Compound, Space group, Method, Volume [Å³ per atom], measured
double perovskite lanthanum magnesium titanate, -, PBEsol, 12.1, volume = 12.10 Å³/atom (diffraction)
CaSn3F12, P1, r2SCAN, 16.8, -
Nb18Sb11Te31, P3m1, r²SCAN+rVV10, 24.0, -
ThAgSbO, P4/nmm, r2SCAN, 20.6, -
Sr10As2Se7, P21/c, r2SCAN, 31.9, -
Ca4Si3B21, Cmmm, r2SCAN, 11.4, -
Au3Ti6N4, R3m, r2SCAN, 12.5, -
Li3BiSn2O8, P43212, r2SCAN, 11.9, -
TaGa2Si, Cmmm, PBEsol, 15.3, -
Ti2Si3Se, Cmcm, r2SCAN, 16.2, -
Al2Si2O7, C2/c, r2SCAN, 10.5, -
calcium ferrate(VI) (CaFeO4), I41/amd, r2SCAN, 13.5, -
K2W3S4, Pm-3m, r2SCAN, 22.1, -
beta-silver telluride, P21/c, r²SCAN+rVV10, 23.2, "volume = 22.56 Å³/atom (297 K, diffraction)"
Sr2PtTiO6, P21/c, r2SCAN, 12.1, -
TcTe7S4O27F, P1, r²SCAN+rVV10, 14.4, -
MgSi2B12, Imma, r2SCAN, 9.3, MgSi2B12 (Pnma): volume = 9.35 Å³/atom (diffraction)
zinc selenite (ZnSeO3), Pnma, r2SCAN, 11.5, ZnSeO3 (Pbca): volume = 13.40 Å³/atom (diffraction)
ScAl, Pm-3m, PBEsol, 18.8, -
Ca3Au2Ga9, Immm, r2SCAN, 19.1, -
Rb2AgBiSe4, Fddd, r²SCAN+rVV10, 31.1, -
NaCl-type zirconium monoarsenide, -, r2SCAN, 20.3, ZrAs (P63/mmc): volume = 20.16 Å³/atom (diffraction)
YCuMg3S5, Pnnm, HSEsol, 17.8, -
CaFe2WSb(PO4)6, P1, r²SCAN+U, 12.9, -